Calculated properties

With PBEsol, we obtain for Co3SeSn2Te in R3m ((10-10) plane strained biaxially by -1.5%) a lattice constant c of 13.90 Å, a density of 8.850 g/cm³, a mean distance to the nearest neighbour of 2.398 Å, a shortest distance from Te to its first shell of neighbours of 2.400 Å, a longest distance from Te to its first shell of neighbours of 2.400 Å and a strain normal to the (10-10) plane of 1.338 %.
With PBEsol, we obtain for Pt3Co3Fe2 in P4mm (under uniaxial strain of +1% in the [100] direction) a lattice constant c of 7.156 Å, a density of 14.44 g/cm³, a mean distance to the nearest neighbour of 2.506 Å, a shortest distance from Fe to its first shell of neighbours of 2.442 Å, a longest distance from Fe to its first shell of neighbours of 2.796 Å and a mean transverse strain of -0.376 %.
With PBEsol, we obtain for Al2CTe in R3m (under uniaxial strain of -1% in the [1-100] direction) a lattice constant c of 20.05 Å, a density of 4.266 g/cm³, a mean distance to the nearest neighbour of 2.138 Å, a shortest distance from Al to its first shell of neighbours of 1.934 Å, a longest distance from Al to its first shell of neighbours of 2.105 Å and a mean transverse strain of 0.212 %.
With PBE, we obtain for Ga2Ni2HfSr in Imm2 (under 0.5 GPa) a lattice constant c of 7.342 Å, a density of 7.632 g/cm³ and a mean distance to the nearest neighbour of 2.581 Å.
Calculations on Al2ScYO6 in P-3m1 ((10-10) plane strained biaxially by -2.4%) with r2SCAN yield a lattice constant c of 11.21 Å, a density of 4.370 g/cm³, a mean distance to the nearest neighbour of 1.893 Å, a shortest distance from Y to its first shell of neighbours of 2.203 Å, a longest distance from Y to its first shell of neighbours of 2.219 Å and a strain normal to the (10-10) plane of 2.439 %.
With PBEsol, we obtain for NbW7 in P-4m2 (under uniaxial strain of +1.6% in the [100] direction) a lattice constant c of 5.021 Å, a density of 17.61 g/cm³, a mean distance to the nearest neighbour of 2.599 Å, a shortest distance from W to its first shell of neighbours of 2.510 Å, a longest distance from W to its first shell of neighbours of 3.131 Å and a mean transverse strain of -0.327 %.
Calculations on BiIn2F in P4/nmm ((001) plane strained biaxially by -0.8%) with PBE+D3(BJ) (remark: doubtful) yield a lattice constant c of 12.34 Å and a strain normal to the (001) plane of 0.487 %.
Calculations on Fe2Pt3Ni3 in P4mm (+2% uniaxial strain along [001]) with PBEsol yield a lattice constant c of 7.335 Å, a shortest distance from Fe to its first shell of neighbours of 2.472 Å and a longest distance from Fe to its first shell of neighbours of 2.770 Å.
Calculations on SnZn2GeO6 in R3 ((10-10) plane strained biaxially by +1.5%) with PBEsol yield a lattice constant c of 13.78 Å, a density of 6.552 g/cm³, a mean distance to the nearest neighbour of 1.952 Å, a shortest distance from Sn to its first shell of neighbours of 2.036 Å, a longest distance from Sn to its first shell of neighbours of 2.147 Å and a strain normal to the (10-10) plane of -1.179 %.
With PBE, we obtain for NbN in I41md ((100) plane strained biaxially by +1%) a lattice constant c of 10.43 Å, a density of 7.988 g/cm³, a mean distance to the nearest neighbour of 2.233 Å, a shortest distance from N to its first shell of neighbours of 2.232 Å, a longest distance from N to its first shell of neighbours of 2.292 Å and a strain normal to the (100) plane of -0.393 %. When unstrained NbN (phase not stated) is measured, the density is 8.4 g/cm³ (298 K).
Calculations on VLiO2 in I41/amd (under uniaxial strain of -1.2% in the [110] direction) with PBE yield a lattice constant c of 8.377 Å, a density of 4.258 g/cm³, a mean distance to the nearest neighbour of 2.018 Å, a shortest distance from V to its first shell of neighbours of 2.006 Å, a longest distance from V to its first shell of neighbours of 2.056 Å and a mean transverse strain of 0.363 %. Measurements on unstrained VLiO2 (R-3m) find a density of 4.4 g/cm³.
With PBEsol, we obtain for Y2GaSc2N5 in I4/mmm (under uniaxial strain of -0.5% in the [100] direction) a lattice constant c of 22.53 Å, a density of 5.508 g/cm³, a mean distance to the nearest neighbour of 2.160 Å, a shortest distance from Ga to its first shell of neighbours of 2.037 Å, a longest distance from Ga to its first shell of neighbours of 2.037 Å and a mean transverse strain of 0.097 %.
Calculations on LiOH in P4/nmm with r2SCAN+D3(BJ) (remark: doubtful: two programs disagree under rev-vdW-DF2) yield a lattice constant c of 4.066 Å. As measured, it has a = 3.55, c = 4.35 Å (tetragonal).
With PBEsol, we obtain for InCu2ScS4 in I-4 ((100) plane strained biaxially by +1.5%) a lattice constant c of 11.27 Å, a density of 4.162 g/cm³, a mean distance to the nearest neighbour of 2.339 Å, a shortest distance from S to its first shell of neighbours of 2.295 Å, a longest distance from S to its first shell of neighbours of 2.479 Å and a strain normal to the (100) plane of -2.328 %.
Calculations on Ag2Hg2Cl3Br in Pmm2 with PBE (remark: doubtful) yield a lattice constant c of 9.428 Å.
Calculations on V2Ti3CN4 in R-3m (under uniaxial strain of -2.4% in the [11-20] direction) with LDA yield a lattice constant c of 36.04 Å, a density of 5.963 g/cm³, a mean distance to the nearest neighbour of 2.047 Å, a shortest distance from C to its first shell of neighbours of 2.018 Å, a longest distance from C to its first shell of neighbours of 2.032 Å and a mean transverse strain of 0.608 %.
Calculations on Pd2TeSeS2 in Pc (under uniaxial strain of +2.4% in the [001] direction) with r2SCAN (remark: doubtful) yield a lattice constant c of 8.514 Å.
With PBEsol, we obtain for infinite-layer CuCaO2 ((100) plane strained biaxially by -4.5%) a lattice constant c of 3.012 Å, a density of 5.201 g/cm³, a mean distance to the nearest neighbour of 1.997 Å, a shortest distance from Ca to its first shell of neighbours of 2.367 Å, a longest distance from Ca to its first shell of neighbours of 2.478 Å and a strain normal to the (100) plane of 2.957 %. In the lab, unstrained CuCaO2 (tetragonal, P4/mmm) shows a = 3.85, c = 3.16 Å.
With PBEsol, we obtain for Sn2CuAu in P-3m1 ((10-10) plane strained biaxially by -1.5%) a lattice constant c of 5.155 Å, a density of 10.30 g/cm³, a mean distance to the nearest neighbour of 2.646 Å, a shortest distance from Sn to its first shell of neighbours of 2.714 Å, a longest distance from Sn to its first shell of neighbours of 2.819 Å and a strain normal to the (10-10) plane of 1.960 %. Experiment gives unstrained Sn2CuAu (P-3m1) a = 4.26, c = 5.269 Å (single crystal, X-ray diffraction).
With PBE, we obtain for Co9NbTa2 in P-3m1 ((10-10) plane strained biaxially by -1%) a lattice constant c of 6.229 Å, a density of 11.53 g/cm³, a mean distance to the nearest neighbour of 2.542 Å, a shortest distance from Ta to its first shell of neighbours of 2.542 Å, a longest distance from Ta to its first shell of neighbours of 2.575 Å and a strain normal to the (10-10) plane of 0.689 %.
With PBEsol, we obtain for Ti3Ta2Al11 in P4mm (+2.4% uniaxial strain along [100]) a lattice constant c of 16.46 Å, a density of 5.273 g/cm³, a mean distance to the nearest neighbour of 2.768 Å, a shortest distance from Al to its first shell of neighbours of 2.754 Å, a longest distance from Al to its first shell of neighbours of 2.927 Å and a mean transverse strain of -0.651 %.
Calculations on CoMnSr2O6 in P4/mmm ((100) plane strained biaxially by -1.6%) with LDA yield a lattice constant c of 7.431 Å, a density of 6.241 g/cm³, a mean distance to the nearest neighbour of 1.994 Å, a shortest distance from Mn to its first shell of neighbours of 1.828 Å, a longest distance from Mn to its first shell of neighbours of 1.886 Å and a strain normal to the (100) plane of 1.542 %.
Calculations on In2GeSiO7 in Pm with PBE (remark: doubtful) yield a lattice constant c of 7.517 Å, a β of the conventional cell of 109.2 ° and a mean distance from the In site to its 7 nearest neighbours of 2.326 Å.
Calculations on GaInAs2 in P3m1 ((10-10) plane strained biaxially by -2%) with PBE yield a lattice constant c of 6.807 Å, a density of 5.343 g/cm³, a mean distance to the nearest neighbour of 2.514 Å, a shortest distance from In to its first shell of neighbours of 2.604 Å, a longest distance from In to its first shell of neighbours of 2.642 Å and a strain normal to the (10-10) plane of 1.405 %.
Calculations on CuLi4AsF3 in P6/mmm (under uniaxial strain of +2.25% in the [0001] direction) with PBEsol yield a lattice constant c of 5.028 Å.
With PBE, we obtain for Hf3N2 in R3m (+1.6% biaxial strain in the (10-10) plane) a lattice constant c of 24.20 Å, a density of 13.11 g/cm³, a mean distance to the nearest neighbour of 2.238 Å, a shortest distance from N to its first shell of neighbours of 2.224 Å, a longest distance from N to its first shell of neighbours of 2.341 Å and a strain normal to the (10-10) plane of -1.132 %.
Calculations on Ge3Si in P-4m2 (under uniaxial strain of -1.5% in the [100] direction) with PBE yield a lattice constant c of 5.712 Å, a density of 4.486 g/cm³, a mean distance to the nearest neighbour of 2.441 Å, a shortest distance from Ge to its first shell of neighbours of 2.428 Å, a longest distance from Ge to its first shell of neighbours of 2.481 Å and a mean transverse strain of 0.281 %.
Calculations on BaAu5 in P6/mmm with PBEsol (remark: doubtful) yield a lattice constant c of 4.514 Å. In experiments on it, a = 5.69, c = 4.54 Å (CaZn5 type).
Calculations on macedonite (TiPbO3) ((110) plane strained biaxially by -1.6%) with PBEsol (remark: doubtful) yield a lattice constant c of 4.190 Å. Experiment gives unstrained TiPbO3 (P4mm) a = 3.904, c = 4.157 Å (295 K, experimental ambient value quoted from Joseph et al.).
With rev-vdW-DF2, we obtain for NbWSe2Te2 in P-6m2 (-1.5% uniaxial strain along [11-20]) a lattice constant c of 13.38 Å, a density of 8.199 g/cm³, a mean distance to the nearest neighbour of 2.667 Å, a shortest distance from Te to its first shell of neighbours of 2.726 Å, a longest distance from Te to its first shell of neighbours of 2.736 Å and a mean transverse strain of 0.386 %.
With PBE+D3(BJ), we obtain for InTe in P63/mmc (under uniaxial strain of +1.6% in the [11-20] direction) a lattice constant c of 17.52 Å, a density of 5.637 g/cm³, a mean distance to the nearest neighbour of 2.825 Å, a shortest distance from Te to its first shell of neighbours of 2.860 Å, a longest distance from Te to its first shell of neighbours of 2.868 Å and a mean transverse strain of -0.404 %. Experimentally, unstrained InTe (tetragonal, I4/mcm) has a density of 6.29 g/cm³.
Calculations on PbZrO3 in P4mm (+1.2% biaxial strain in the (100) plane) with PBEsol yield a lattice constant c of 4.302 Å, a density of 7.904 g/cm³, a mean distance to the nearest neighbour of 2.124 Å, a shortest distance from Zr to its first shell of neighbours of 1.959 Å, a longest distance from Zr to its first shell of neighbours of 2.344 Å and a strain normal to the (100) plane of -0.821 %. Experimentally, unstrained PbZrO3 (Pbam) has a density of 8.3 g/cm³.